| Compound | Symmetry | System | Method | Remark | Result | experiment |
|---|---|---|---|---|---|---|
| CoV3 | Pm-3n | - | TM | - | mean density of states in a window of roughly ±0.2 eV centred on EF 0.745 states/eV per atom | - |
| B3N2Sb | P3m1 | - | r2SCAN meta-GGA | - | mean density of states in a window of roughly ±0.2 eV centred on EF 0.143 states/eV per atom | - |
| AgZrCd | P63/mmc | - | DFT (PBEsol) | - | mean density of states in a window of roughly ±0.2 eV centred on EF 0.460 states/eV per atom; polycrystalline shear modulus in the Voigt-Reuss-Hill approximation 42.11 GPa; modulus of elasticity (Hill average) 111.9 GPa; C11 203.6 GPa; C12 74.91 GPa; C13 55.74 GPa | - |
| NiIr5 | P4/mmm | - | AM05 | - | mean density of states in a window of roughly ±0.2 eV centred on EF 1.053 states/eV per atom | - |
| orthorhombic IrV | - | - | TASK | - | mean density of states in a window of roughly ±0.2 eV centred on EF 0.495 states/eV per atom; mean Fermi velocity ⟨vF⟩ 3.250 10⁵ m/s | - |
| LiRuO3 | Pmmm | - | HSE06 hybrid DFT | - | mean density of states in a window of roughly ±0.2 eV centred on EF 0.241 states/eV per atom | - |
| RhMn | Pmma | - | r2SCAN meta-GGA | not the ground state; doubtful | mean density of states in a window of roughly ±0.2 eV centred on EF 0.912 states/eV per atom; mean Fermi velocity ⟨vF⟩ 3.594 10⁵ m/s | - |
| MoPAs | Cmc21 | under biaxial strain of -0.75% in the (001) plane | r2SCAN meta-GGA | - | mean density of states in a window of roughly ±0.2 eV centred on EF 0.155 states/eV per atom; elastic strain energy 1.920 meV atom⁻¹; mean biaxial stress (tension positive) -2.614 GPa | - |
| ZrTi2NbN4 | R3m | on the lattice of ZrTi2VN4 | r2SCAN meta-GGA | - | mean density of states in a window of roughly ±0.2 eV centred on EF 0.367 states/eV per atom | - |
| ZnBa2 | Amm2 | same cell size and shape as Ba2Au | MS-B86bl | - | mean density of states in a window of roughly ±0.2 eV centred on EF 0.998 states/eV per atom; mean Fermi velocity ⟨vF⟩ 2.572 10⁵ m/s | - |
| AlInPSb | P21/m | - | HSE06 hybrid DFT | - | mean density of states in a window of roughly ±0.2 eV centred on EF 0.219 states/eV per atom | - |
| L1₂-ordered AgPt3 | - | [001] axis strained uniaxially by +0.8% | v2-sregTM | doubtful | mean density of states in a window of roughly ±0.2 eV centred on EF 0.920 states/eV per atom | - |
| AlTa5 | Cmmm | - | HSE06 hybrid DFT | - | mean density of states in a window of roughly ±0.2 eV centred on EF 0.778 states/eV per atom | - |
| Al4CuAg3 | P4/mmm | - | HSE06 hybrid DFT | - | mean density of states in a window of roughly ±0.2 eV centred on EF 0.280 states/eV per atom | - |
| GaTiZr4 | P4/mmm | - | WC | - | mean density of states in a window of roughly ±0.2 eV centred on EF 1.173 states/eV per atom | - |
| AlNiSc2 | P4/mmm | - | HSE06 hybrid DFT | - | mean density of states in a window of roughly ±0.2 eV centred on EF 0.420 states/eV per atom; mean Fermi velocity ⟨vF⟩ 5.979 10⁵ m/s | - |
| SrN2 | I4/mmm | - | GAM | - | mean density of states in a window of roughly ±0.2 eV centred on EF 0.539 states/eV per atom; mean Fermi velocity ⟨vF⟩ 4.834 10⁵ m/s; intraband plasma frequency ωp (isotropic average) 4.752 eV; in-plane Drude plasma frequency 3.951 eV; intraband plasma energy for polarisation parallel to the c axis 6.044 eV; directionally averaged resistivity–mean free path product 11.81 10⁻¹⁶ Ω m² | - |
| Hf3RuN4 | Cmmm | on the lattice of Hf3TiN4 | r2SCAN meta-GGA | - | mean density of states in a window of roughly ±0.2 eV centred on EF 0.605 states/eV per atom | - |
| BiSnIn2Pd | P3m1 | - | WC | - | mean density of states in a window of roughly ±0.2 eV centred on EF 0.465 states/eV per atom | - |
| Cu3PtCa2 | R-3m | - | DFT (PBEsol) | - | mean density of states in a window of roughly ±0.2 eV centred on EF 0.484 states/eV per atom; polycrystalline shear modulus in the Voigt-Reuss-Hill approximation 33.82 GPa; modulus of elasticity (Hill average) 90.63 GPa; C11 128.7 GPa; C12 74.13 GPa; C13 70.75 GPa | - |
| GaInTiY | F-43m | - | DFT-LDA | not the ground state | mean density of states in a window of roughly ±0.2 eV centred on EF 1.290 states/eV per atom; mean Fermi velocity ⟨vF⟩ 2.216 10⁵ m/s; spin polarization near the Fermi level 39.96 %; largest local magnetic moment (spin contribution) 0.471 Bohr magnetons | - |
| L12 Mn3Ge | - | [001] axis strained uniaxially by -2.4% | r2SCAN meta-GGA | - | mean density of states in a window of roughly ±0.2 eV centred on EF 0.609 states/eV per atom; mean Fermi velocity ⟨vF⟩ 2.776 10⁵ m/s; spin polarization near the Fermi level -42.76 %; largest local magnetic moment (spin contribution) 3.240 Bohr magnetons; elastic strain energy 3.581 meV atom⁻¹; uniaxial stress (tension positive) -3.398 GPa | unstrained Mn3Ge (Pm-3m): ordered moment = 0.87 μB (powder, for Mn, saturation magnetisation per Mn) |
| Al2NiPtTi2 | P-6m2 | - | HISS | - | mean density of states in a window of roughly ±0.2 eV centred on EF 0.505 states/eV per atom | - |
| Cu3Zn2Ge | R-3m | same cell size and shape as Mg2Cu3Ge | DFT (PBEsol) | - | mean density of states in a window of roughly ±0.2 eV centred on EF 0.291 states/eV per atom; intraband plasma frequency ωp (isotropic average) 6.201 eV; in-plane Drude plasma frequency 6.081 eV; intraband plasma energy for polarisation parallel to the c axis 6.436 eV; directionally averaged resistivity–mean free path product 11.99 10⁻¹⁶ Ω m²; basal-plane resistivity scaling figure of merit (ρ0λ) 12.66 10⁻¹⁶ Ω m² | - |
| CaCu | Cmcm | - | DFT-LDA | - | mean density of states in a window of roughly ±0.2 eV centred on EF 0.520 states/eV per atom; mean Fermi velocity ⟨vF⟩ 5.668 10⁵ m/s | - |
| Cd3Zn2Al | Cmmm | - | SG4 | - | mean density of states in a window of roughly ±0.2 eV centred on EF 0.298 states/eV per atom | - |
| TiTaSi2 | P2/m | on the lattice of TiTaAl2 | HISS | - | mean density of states in a window of roughly ±0.2 eV centred on EF 0.616 states/eV per atom; mean Fermi velocity ⟨vF⟩ 5.273 10⁵ m/s | - |
| Cu2Nb | Immm | - | HSE06 hybrid DFT | - | mean density of states in a window of roughly ±0.2 eV centred on EF 0.261 states/eV per atom; mean Fermi velocity ⟨vF⟩ 6.023 10⁵ m/s | - |
| Hf2Se3Te | Cm | P = 4 GPa | r2SCAN+D3(BJ) | - | mean density of states in a window of roughly ±0.2 eV centred on EF 0.070 states/eV per atom | - |
| L12 Pt3Hf | - | - | HSE06 hybrid DFT | - | mean density of states in a window of roughly ±0.2 eV centred on EF 0.048 states/eV per atom | - |
| HfTaNbCu | F-43m | - | rSCAN | - | mean density of states in a window of roughly ±0.2 eV centred on EF 0.782 states/eV per atom; mean Fermi velocity ⟨vF⟩ 3.651 10⁵ m/s | - |
| Ag3Mo | Pmmm | - | DFT (PBEsol) | - | mean density of states in a window of roughly ±0.2 eV centred on EF 0.702 states/eV per atom; polycrystalline shear modulus in the Voigt-Reuss-Hill approximation 50.75 GPa; modulus of elasticity (Hill average) 137.2 GPa; intraband plasma frequency ωp (isotropic average) 4.694 eV; directionally averaged resistivity–mean free path product 12.41 10⁻¹⁶ Ω m²; Poisson's ratio νH in the Hill approximation 0.351 | - |